[PBE0@PBE] CaMg2Sb2 [P-3m1], -1% biaxial strain in the (0001) plane: computed smallest valence-to-conduction band gap at the same k-point = 2.861 eV
[GW (G0W0 from PBE)] Rb2PtC2 [P-3m1], +3% biaxial strain in the (0001) plane: computed smallest valence-to-conduction band gap at the same k-point = 1.307 eV
[PW91] B3 zinc oxide, +2.25% biaxial strain in the (001) plane: computed smallest valence-to-conduction band gap at the same k-point = 0.630 eV; vs experiment: unstrained ZnO (zinc blende, F-43m): band gap 3.27 eV
[SCAN] vacancy-ordered double perovskite rubidium hexachlorostannate, at 1.5 GPa: computed smallest valence-to-conduction band gap at the same k-point = 2.883 eV; vs experiment: Rb2SnCl6 (Fm-3m) at ambient pressure: optical gap 4.42 eV (powder, diffuse reflectance)
[PBEsol0] Al2GaN3 [I4/mmm]: computed smallest valence-to-conduction band gap at the same k-point = 5.627 eV; vs experiment: Al2GaN3 (alloy, P63mc): band gap 4.87 eV (film, optical transmittance and reflectance)
[DFT (LDA)] tetragonal ordered Sc0.5Al0.5N [P4/mmm], -1.5% uniaxial strain along [110]: computed smallest valence-to-conduction band gap at the same k-point = 0.496 eV
[B3PW91] rhombohedral germanium telluride, at 4 GPa: computed smallest valence-to-conduction band gap at the same k-point = 1.103 eV
[DFT-PBEsol] fergusonite yttrium niobate [C2/c]: computed smallest valence-to-conduction band gap at the same k-point = 3.721 eV; vs experiment: band gap 4.55 eV (monoclinic fergusonite, powder, UV-vis diffuse reflectance)
[HSE06+D3(BJ)] cubic boron arsenide, +3% biaxial strain in the (001) plane: computed smallest valence-to-conduction band gap at the same k-point = 3.599 eV; vs experiment: unstrained BAs (zinc blende, F-43m): smallest direct gap 4.12 eV (300 K, spectroscopic ellipsometry)
[HSE06@PBE] rhombohedral potassium lanthanum sulfide [R-3m], +3% biaxial strain in the (0001) plane: computed smallest valence-to-conduction band gap at the same k-point = 3.936 eV
[PBE0@PBE] CaGeN2 [R-3m]: computed smallest valence-to-conduction band gap at the same k-point = 3.517 eV
[GLLB-SC] sphalerite-type cadmium telluride: computed smallest valence-to-conduction band gap at the same k-point = 1.435 eV; vs experiment: band gap 1.44 eV (298 K)
[HSE06@PBE] B1 potassium bromide, at 3 GPa: computed smallest valence-to-conduction band gap at the same k-point = 6.010 eV; vs experiment: KBr (Fm-3m) at ambient pressure: optical gap 6.7 eV (lowest absorption peak)
[DFT-PBEsol] zinc-blende aluminum antimonide, +2.25% uniaxial strain along [111], other dimensions held: computed smallest valence-to-conduction band gap at the same k-point = 1.206 eV; vs experiment: unstrained AlSb (F-43m): smallest direct gap 2.2 eV
[DFT (LDA)] ZrPtGe [F-43m], +2% biaxial strain in the (111) plane, other dimensions held: computed smallest valence-to-conduction band gap at the same k-point = 1.450 eV
[DFT-PBE] zinc-blende ZnS [F-43m], at 5 GPa: computed smallest valence-to-conduction band gap at the same k-point = 2.290 eV; vs experiment: ZnS (sphalerite, F-43m): band gap 3.8 eV (p-type)
[HSE06@PBE] rock-salt CdS [Fm-3m]: computed smallest valence-to-conduction band gap at the same k-point = 2.921 eV; vs experiment: CdS (P63mc): band gap 2.4 eV (bulk)
[mBJ] trigonal BAlP2 [P3m1]: computed smallest valence-to-conduction band gap at the same k-point = 1.921 eV
[HSE06@PBE] rhombohedral NaNCO [R3m], +2% biaxial strain in the (11-20) plane: computed smallest valence-to-conduction band gap at the same k-point = 6.020 eV
[DFT-r2SCAN] hexagonal diamond Si [P63/mmc]: computed smallest valence-to-conduction band gap at the same k-point = 1.381 eV; vs experiment: Si (Fd-3m): smallest direct gap 3.48 eV
[GW (G0W0 from LDA)] tetragonal ordered Cd0.5Zn0.5Te [P-4m2]: computed smallest valence-to-conduction band gap at the same k-point = 1.537 eV
[GW (G0W0 from PBE)] cubic boron phosphide, at 8 GPa: computed smallest valence-to-conduction band gap at the same k-point = 4.338 eV; vs experiment: BP (F-43m): smallest direct gap 4.25 eV (film, photo- and electroreflectance)
[DFT-r2SCAN] trigonal GaAl2P3 [P3m1]: computed smallest valence-to-conduction band gap at the same k-point = 2.584 eV
[DFT-HSE06] otavite (cadmium carbonate) [R-3c]: computed smallest valence-to-conduction band gap at the same k-point = 5.606 eV